Task: estimate the DFT-PBE result for a thin (010)-oriented layer of silica (~9 Å thick, outermost O replaced by Se).
Answer: electron affinity 5.0 eV

Task: estimate the DFT (r2SCAN) result for the (001) surface of alpha-PbF2 (Pnma) (11.5 Å film).
Answer: electron affinity 1.7 eV

Task: estimate the PBE+D3 result for the trigonal Hg2SSe (11-20) surface (P3m1) (d_slab = 6.4 Å).
Answer: electron affinity 4.4 eV

Q: What does r2SCAN+D4 give for a nanosheet of rhombohedral InGaSSe (R3m) (2 ML) (remark: doubtful)?
A: The electron affinity is 3.9 eV.

Q: What does DFT-PBE give for the (111) surface of K2S (Fm-3m) (8.5 Å film)?
A: The electron affinity is 1.2 eV.

Q: What does DFT-PBEsol give for the (11-20) surface of GaAlNP (P3m1) (3.5 Å film)?
A: The electron affinity is 3.2 eV.

Task: estimate the WC result for the tetragonal SnGeTe2 (110) surface (P4/mmm) (d_slab = 6.1 Å).
Answer: electron affinity 3.7 eV

Q: What does PBE+U give for the orthorhombic TiGeO4 (010) surface (Cmmm) (d_slab = 12.9 Å)?
A: The electron affinity is 5.9 eV.

Q: What does HSE06@PBE give for a nanosheet of monoclinic WMoS4 (Pm) (2 ML) (remark: doubtful)?
A: The electron affinity is 3.8 eV.

Task: estimate the DFT (LDA) result for a nanosheet of rhombohedral gallium telluride (R3m) (4 ML) (remark: doubtful).
Answer: electron affinity 4.5 eV

Q: What does DFT-PBEsol give for the (11-20) surface of Sn2SeTe (R-3m) (8.7 Å film)?
A: The electron affinity is 4.0 eV.

Q: What does DFT-PBEsol give for the monoclinic NaSb (001) surface (P21/c) (d_slab = 5.5 Å)?
A: The electron affinity is 2.5 eV.

Task: estimate the vdW-DF-cx result for the orthorhombic titanium orthosilicate (010) surface (Cmmm) (d_slab = 6.3 Å).
Answer: electron affinity 6.3 eV

Q: What does DFT-PBEsol give for the monoclinic Pb2Bi2Te5 (010) surface (Cm) (d_slab = 12.7 Å)?
A: The electron affinity is 4.0 eV.

Task: estimate the PBE+D3(BJ) result for a nanosheet of monoclinic LiInBr2I2 (P2/m) (layer count 1).
Answer: electron affinity 5.0 eV

Task: estimate the DFT-PBE result for the chalcopyrite cadmium germanium arsenide (110) surface (I-42d) (d_slab = 8.6 Å).
Answer: electron affinity 4.4 eV

Q: What does LDA+SOC give for the trigonal Ga2PAs (11-20) surface (P3m1) (d_slab = 5.9 Å)?
A: The electron affinity is 4.8 eV.

Q: What does HSEsol give for the NaCl-type strontium telluride (110) surface (d_slab = 7.0 Å)?
A: The electron affinity is 2.6 eV.
Experiment gives SrTe (Fm-3m) an electron affinity of 2.4 eV (temperature dependence of conductivity and thermionic emission).

Task: estimate the DFT-PBE result for the monoclinic GeSiO4 (010) surface (P21/c) (d_slab = 4.4 Å).
Answer: electron affinity 5.6 eV

Task: estimate the WC result for the rhombohedral Pb4SnSe4Te (11-20) surface (R3m) (d_slab = 6.5 Å).
Answer: electron affinity 4.0 eV

Q: What does DFT-PBEsol give for the NaCl-type silver iodide (110) surface (d_slab = 10.6 Å)?
A: The electron affinity is 4.6 eV.

Q: What does DFT-PBE give for the rhombohedral PbSnS2 (11-20) surface (R-3m) (d_slab = 4.2 Å)?
A: The electron affinity is 3.2 eV.

Q: What does PBE0@PBE give for the (110) surface of rock-salt SrSe (Fm-3m) (11.0 Å film)?
A: The electron affinity is 1.8 eV.
Experiment gives SrSe (Fm-3m) an electron affinity of 1.77 eV (temperature dependence of conductivity and thermionic emission).

Q: What does DFT (r2SCAN) give for the rhombohedral AlInO3 (11-20) surface (R3c) (d_slab = 10.3 Å)?
A: The electron affinity is 4.4 eV.